We ran PET-OMat-S (machine-learned potential) on a neutral missing Ni atom (VNi) (next to 6 Co, 3 In and 2 Sb) in Co2Ni2InSb [P-6m2, hexagonal] (36-atom supercell, elemental reference states) (remark: not the ground state) and found that its defect formation enthalpy ΔHf is -0.4 eV.

When a substitutional P impurity at the N site (PN) (4-fold site) in Nb4N5 [I4/m, tetragonal] (doped with 20% phosphorus) is calculated with v2-sregTM, the N(E) within ~0.4 eV of EF is 0.451 states/eV per atom.

When neutral Al on the Sc site (AlSc) in ScCoAl5 [P4/mmm, tetragonal] (28-atom supercell) is calculated with r2SCAN+rVV10, the N(E) within ~0.4 eV of EF is 0.368 states/eV per atom.

When a neutral missing Ru atom (VRu) in Mn2RuZnN [P4/mmm, tetragonal] (40-atom supercell) is calculated with PBEsol+DMFT, the largest persistent d-electron local moment in the paramagnet is 3.080 μ_B and the maximum instantaneous local moment of a d shell is 3.353 μ_B.

We ran r2SCAN on a substitutional Fe impurity at the Te site (FeTe) (site 1 of 5) in Ga7Te10 [R32, rhombohedral] (1 out of 20) and found that its theoretical largest eigenvalue gap in the neighborhood of the Fermi level is 0.352 eV and its theoretical electronic gap between occupied and empty levels is 0.352 eV.

We ran r2SCAN on the Al2CO(110) surface [I-42d, tetragonal] (7.8 Å thick layer) and found that its VBM depth below vacuum is 5.0 eV.

When the (100) surface of CsMgBi [P4/nmm] (5.0 Å film) is calculated with TM (remark: doubtful: it includes the strain energy of another functional's geometry), the surface energy γ is 0.4 J/m2.

When a sheet of SiSSe [P21/c, monoclinic] (1 monolayer) is calculated with r2SCAN+D3(BJ), the conduction band minimum below the vacuum level is 3.2 eV.

When Ti substituting for Y (9-fold site) in Y2I3 [C2/m] (1 in 12) is calculated with rVV10, the substitution energy is 1.6 eV.

When ScGa2AlN4 [Amm2, orthorhombic] is calculated with r2SCAN, the lattice parameter along the a axis is 3.225 Å, the cell length b is 6.513 Å and the length of lattice vector c is 9.062 Å.

When the NaBGeO4(100) surface [I-4, tetragonal] (4.8 Å thick layer) is calculated with HSE06, the theoretical band gap is 5.9 eV.

We ran HSE06+D3 on a sheet of TiP2O6F2 [P-3m1, trigonal] (thickness of 2 layers) and found that its conduction band minimum below the vacuum level is 4.9 eV.

We ran PBEsol on neutral As on the P site (AsP) (next to 4 In) in In5GaP2As4 [P3m1, trigonal] (36-atom supercell, elemental reference states) and found that its defect formation enthalpy ΔHf is 0.0 eV.

We ran PBEsol on the MgZnO2(001) surface [I41/amd, tetragonal] (6.4 Å thick layer) and found that its VBM depth below vacuum is 4.5 eV.

We ran r2SCAN on a substitutional Ag impurity at the Mg site (AgMg) (site 1 of 3) in Mg3CdZn4S8 [P3m1, trigonal] (1 out of 9) and found that its substitution energy is 4.2 eV.

Experimentally, undoped CuGaO2 (R-3m) has a band gap of 2.55 eV (powder, optical absorption). We ran PBEsol on Au substituting for Ga in delafossite CuGaO2 [R-3m] (14.3% Au) and found that its theoretical largest eigenvalue gap in the neighborhood of the Fermi level is 0.319 eV and its theoretical electronic gap between occupied and empty levels is 0.319 eV.

When Ti3Nb2Ru5 [P-1, triclinic] is calculated with PBEsol, the N(E) within ~0.4 eV of EF is 0.702 states/eV per atom.

When a neutral H interstitial in NiRhF6 [P312] (24-atom cell) is calculated with r2SCAN, the theoretical largest eigenvalue gap in the neighborhood of the Fermi level is 1.648 eV and the theoretical electronic gap between occupied and empty levels is 0.000 eV.

When the (100) surface of In4AlAs2Sb3 [Imm2] (6.6 Å film) is calculated with r2SCAN, the surface energy γ is 0.5 J/m2.

When Bi substituting for Se in BaAg2SiSe2Te2 [C2] (1 in 8) is calculated with optB88-vdW, the theoretical largest eigenvalue gap in the neighborhood of the Fermi level is 0.517 eV and the theoretical electronic gap between occupied and empty levels is 0.000 eV.

We ran HSE06 on GaNbO4 [C2/m, monoclinic] and found that its theoretical band gap is 5.2 eV.

When a sheet of Ca2MnBr6 [C2/m, monoclinic] (1 monolayer) is calculated with rVV10, the VBM depth below vacuum is 6.4 eV.

We ran r2SCAN on the LaPtAuAl2(100) surface [P4/nmm, tetragonal] (8.7 Å thick layer) and found that its N(E) within ~0.2 eV of EF is 0.601 states/eV per atom.

When the FeB2(10-10) surface [P63/mmc, hexagonal] (4.8 Å thick layer) is calculated with optPBE-vdW (remark: doubtful: it includes the strain energy of another functional's geometry), the surface energy γ is 2.5 J/m2.